Calculated properties

We ran PBE on a slab cut parallel to the (110) plane of ruthenium nickel silicide (RuNiSi2) (around 8 angstroms thick, outermost ruthenium swapped out for vanadium) and found that its work function is 4.50 eV.
We ran revPBE+D3(BJ) on the (0001) surface plane of indium carbide (InC) (space group P6_3/mmc, No. 194) (film thickness 10.0 Å) and found that its work function is 4.09 eV.
When the (11-20) delafossite PdCoO2 surface (film thickness 7.0 Å) is calculated with LDA, the work function is 4.93 eV. Experimentally, PdCoO2 (R-3m) has a work function of 7.8 eV (single crystal, (0001) face, scanning tunnelling microscopy).
We ran PBE on the (100) surface of NiFe (space group C2/m) (16.2 Å film) and found that its work function is 4.88 eV.
We ran optB88-vdW on the (100) surface plane of platinum germanide (Pt3Ge2) (space group Cmcm, No. 63) (film thickness 7.1 Å) and found that its work function is 5.08 eV.
When the (11-20) surface of TiRh (space group R-3m) (8.8 Å film) is calculated with AM05, the work function is 3.35 eV.
We ran LDA on the (110) α-Ta surface (film thickness 11.7 Å) and found that its work function is 4.95 eV. When it is measured, the work function is 4.8 eV (bcc, (110) face).
We ran PBEsol on Cl replacing Se (site 3 of 3) in a sheet of tantalum palladium selenide (Ta2PdSe6) (5.56% Cl substitution) and found that its work function is 4.92 eV.
When a slab cut parallel to the (11-20) plane of vanadium selenide (VSe) (around 7 angstroms thick, outermost selenium swapped out for phosphorus) is calculated with PBE, the work function is 4.83 eV.
We ran PBE on the (11-20) surface plane of zirconium titanium nitride (ZrTiN2) (space group R-3m, No. 166) (film thickness 9.3 Å) and found that its work function is 2.35 eV.
When the (100) orthorhombic Cu2GeSe3 surface (space group Imm2, No. 44) (film thickness 8.0 Å) is calculated with r²SCAN, the work function is 5.19 eV.
When the (11-20) TiSi3C4 surface (space group P3m1, No. 156) (film thickness 4.7 Å) is calculated with PBEsol, the work function is 4.79 eV.
When the (100) surface of ZrGa3 (space group I4/mmm) (7.8 Å film) is calculated with PBEsol, the work function is 4.25 eV.
We ran MS2 on the (110) surface of MgZrRuIn (space group P4mm) (11.6 Å film) and found that its work function is 4.16 eV.
We ran LDA on the (110) surface of CoFe (space group Pm-3m) (6.0 Å film) and found that its work function is 4.91 eV.
We ran r²SCAN on a freestanding sheet of ZrTiSe2Te2 (space group Pm, No. 6) (3L) (remark: doubtful) and found that its work function is 5.13 eV.